{"compound": "LaH(CN₂)", "space_group": "P2₁/m", "method": "GGA-PBEsol", "net magnetization [μ_B/atom]": 0.00}
{"compound": "CuCo(SeO₃)₂", "space_group": "P2₁/c", "method": "a test of r2SCAN+U's magnetic order (no splitting calculated)", "mean AM spin splitting at the HSE06 level [eV]": 0.000}
{"compound": "rubidium hexafluorozirconate (Rb₂ZrF₆)", "space_group": "Fm3̄m", "method": "r2SCAN+U", "calculated smallest direct band-gap energy E_g,dir [eV]": 7.87}
{"compound": "rubidium silicofluoride (Rb₂SiF₆)", "space_group": "P3̄m1", "measured": "Rb2SiF6 (Fm-3m): density = 3.332 g/cm³ (293 K)", "method": "r²SCAN", "volumetric mass density [g/cm3]": 3.87, "energy relative to the most stable decomposition products [meV per atom]": 7, "cohesive energy per atom [eV atom⁻¹]": 4.68}
{"compound": "Hf₂SnO₆", "space_group": "Pca2₁", "method": "r²SCAN", "formation energy per atom [eV atom⁻¹]": -3.13}
{"compound": "Li3LuBi2", "space_group": "P-3m1", "method": "HSE", "calculated E_gap [eV]": 0.11}
{"compound": "thallium lead trichloride (TlPbCl₃)", "space_group": "Cmcm", "method": "an optimally tuned hybrid (PBE-based)", "tuned amount of Fock exchange in the short range [%]": 37.5, "Wannier spread Ω of the orbital used for tuning [Å²]": 1.54}
{"compound": "CsNi₂Te₂", "space_group": "I4/mmm", "method": "r²SCAN", "volume [Å³ per atom]": 26.6}
{"compound": "MnOF", "space_group": "Pmn21", "method": "r2SCAN+U", "net magnetization [μ_B/atom]": 1.33}
{"compound": "LiCuTe", "space_group": "P4/nmm", "method": "HSE", "calculated smallest direct band-gap energy E_g,dir [eV]": 2.20, "volumetric mass density [g/cm3]": 5.68}
{"compound": "Mn₃Cr₂O₈", "space_group": "C2/m", "method": "the learned potential PET-OMATPES, at its own relaxed structure and not DFT's", "volume after relaxation with a machine learning potential [Å³ per atom]": 10.47, "ML-potential energy of formation for structures optimised with the same potential [eV atom⁻¹]": -2.177, "energy relative to competing phases from a machine-learning potential at its own optimized geometries [meV per atom]": 51}
{"compound": "Mo₄FeNiB₄", "space_group": "P4/mnc", "method": "r²SCAN", "volume [Å³ per atom]": 10.4}
{"compound": "Ca2Cu2In", "space_group": "Immm", "method": "r²SCAN", "volumetric mass density [g/cm3]": 4.80, "energy relative to the most stable decomposition products [meV per atom]": 22, "cohesive energy per atom [eV atom⁻¹]": 3.17, "density of states at the Fermi level [per eV per atom]": 0.37}
{"compound": "MnCoGe", "space_group": "P6̄2m", "measured": "MnCoGe (orthorhombic TiNiSi-type, Pnma): saturation moment per atom = 1.287 μB (literature measurement)", "method": "r²SCAN", "net magnetization [μ_B/atom]": 1.56}
{"compound": "ReCoP", "space_group": "Pnma", "method": "GGA-PBE", "formation energy per atom [eV atom⁻¹]": -0.35}
{"compound": "orthorhombic perovskite rubidium niobate", "method": "r2SCAN+rVV10", "calculated smallest direct band-gap energy E_g,dir [eV]": 3.50}
{"compound": "Pt₃Au₂Ga₆Al₄", "space_group": "Immm", "method": "r²SCAN", "net magnetization [μ_B/atom]": 0.00}
{"compound": "MnCo₂H₃", "space_group": "Immm", "method": "r²SCAN", "net magnetization [μ_B/atom]": 0.00}
{"compound": "Hf2OSe3", "space_group": "P21/m", "method": "HSE", "calculated E_gap [eV]": 1.23}
{"compound": "RbLiOs2O6", "space_group": "P63/mcm", "method": "r²SCAN", "magnetization μ_0M (r2SCAN) [T]": 0.00}
{"compound": "KHSO4", "space_group": "P212121", "method": "r2SCAN+rVV10", "energy relative to the most stable decomposition products [meV per atom]": 15}
{"compound": "Gd₂FeCoI", "space_group": "P6₃/mmc", "method": "r²SCAN", "compression modulus [GPa]": 50}
{"compound": "Ba₂MnIF₅", "space_group": "Immm", "system": "element: Mn", "method": "r2SCAN+U+V", "average U value from linear response theory with r²SCAN [eV]": 4.87, "mean extended Hubbard parameter V for metal–ligand pairs (r2SCAN, linear response) [eV]": 1.75}
{"compound": "NaTiVO₄", "space_group": "P2₁/m", "method": "r²SCAN", "volume [Å³ per atom]": 12.2}
{"compound": "lithium aluminum tetrafluoride (LiAlF₄)", "space_group": "F4̄3m", "method": "GGA-PBE", "formation energy per atom [eV atom⁻¹]": -3.31}
{"compound": "AuBrF", "space_group": "C2/m", "method": "HSE", "calculated E_gap [eV]": 1.93}
{"compound": "Li₂BaPb₃", "space_group": "P6/mmm", "method": "r²SCAN", "volumetric mass density [g/cm3]": 7.51, "energy relative to the most stable decomposition products [meV per atom]": 5, "cohesive energy per atom [eV atom⁻¹]": 2.78, "density of states at the Fermi level [per eV per atom]": 0.35}
{"compound": "(SeCl3)(SO3Cl)", "space_group": "R-3", "method": "DD-RSH-CAM with spin-orbit coupling", "calculated difference between the lowest direct and fundamental band gaps (E_dir − E_g) in DD-RSH-CAM [eV]": 0.02}
{"compound": "CsMo₂F₇", "space_group": "P4/mmm", "method": "r2SCAN+U", "volume [Å³ per atom]": 18.5}
{"compound": "SrIr3Ga2", "space_group": "P6/mmm", "method": "r²SCAN", "formation energy per atom [eV atom⁻¹]": -0.55}
{"compound": "dimagnesium silicate (Mg₂SiO₄)", "space_group": "Fd3̄m", "measured": "shear modulus = 119 GPa (ringwoodite); Mg2SiO4 (orthorhombic, Pnma): Young's modulus = 201 GPa (polycrystal, 293 K)", "method": "r²SCAN", "shear modulus G [GPa]": 129, "Young modulus [GPa]": 316}
{"compound": "potassium hexafluoroniobate(V) (KNbF₆)", "space_group": "P3̄1c", "method": "HSE", "calculated E_gap [eV]": 7.76}